With SevenNet-l3i5 (machine-learned potential), we obtain for CoGaSn (space group F-43m, No. 216) (remark: without LO-TO splitting) a highest Γ-point phonon frequency of 176 cm-1.

Calculations on Al$_2$CFe$_2$La$_2$ (space group C2/m, No. 12) with HISS yield a theoretical band gap of 0.00 eV.

With HSE06, we obtain for YCuSSe (space group Cmm2) (remark: without LO-TO splitting) a highest Γ-point phonon frequency of 328 cm-1.

Calculations on V4CrMo3 (space group Fmmm) with HISS yield a mean density of states in a window of roughly ±0.2 eV centred on E$_F$ of 0.623 states/eV per atom.

With r²SCAN, we obtain for CaIn$_4$O$_8$Sr (space group F-43m, No. 216) (using the SrCaSc$_4$O$_8$ cell parameters) (remark: without LO-TO splitting) a highest Γ-point phonon frequency of 668 cm-1.

With SevenNet-0 (machine-learned potential), we obtain for O$_6$Sc$_2$SnSr (space group R3, No. 146) (remark: without LO-TO splitting) a highest Γ-point phonon frequency of 639 cm-1.

With TASK, we obtain for FeV$_4$W$_3$ (space group Im-3m, No. 229) a mean density of states in a window of roughly ±0.2 eV centred on E$_F$ of 0.439 states/eV per atom.

With PBEsol, we obtain for InLaNi$_2$ (space group R-3m, No. 166) a product of resistivity and electron mean free path, averaged over directions of 11.71 10⁻¹⁶ Ω m², a basal-plane resistivity scaling figure of merit (ρ$_{0λ}$) of 9.475 10⁻¹⁶ Ω m², a ρ$_0$ × λ (∥ c) of 22.18 10⁻¹⁶ Ω m², a Voigt-Reuss-Hill Poisson ratio ν$_{VRH}$ of 0.326, a polycrystalline longitudinal elastic wave velocity v$_l$ of 3.916 km/s and a transverse wave speed c$_T$ in a polycrystalline solid of 1.989 km/s.

Calculations on PbSi$_5$Sn$_2$ (space group P-42m, No. 111) with HISS yield a K$_0$ of 74 GPa.

In the lab, unstrained AuKO2 (Pmmm) shows a volume of 15.75 Å³/atom (diffraction). Calculations on AuKO$_2$ (space group Cmcm, No. 63) ((001) in-plane biaxial strain of -1.5%) with optPBE-vdW yield a V/N of 19.0 Å³/atom.

With vdW-DF-cx, we obtain for AlIn$_3$ (space group Cmmm, No. 65) (remark: doubtful) an average Fermi velocity of 12.06 10⁵ m/s.

With r²SCAN, we obtain for S$_2$SbSc (space group C2/c, No. 15) a mean density of states in a window of roughly ±0.2 eV centred on E$_F$ of 0.144 states/eV per atom.

With r²SCAN, we obtain for TiSn (space group P63/mmc) (on the lattice of TiGe) (remark: without LO-TO splitting) a highest Γ-point phonon frequency of 361 cm-1.

Calculations on H$_2$O$_6$Sb$_2$Zr (space group P-3m1, No. 164) with r2SCAN+D3(BJ) yield a V/N of 14.9 Å³/atom.

Calculations on Mo$_2$N$_3$Zr (space group P4/mmm, No. 123) with HSE06 yield a mean density of states in a window of roughly ±0.4 eV centred on E$_F$ of 0.510 states/eV per atom.

Calculations on TaNbPt2 (space group C2/m) with HSE06 yield a V/N of 16.1 Å³/atom.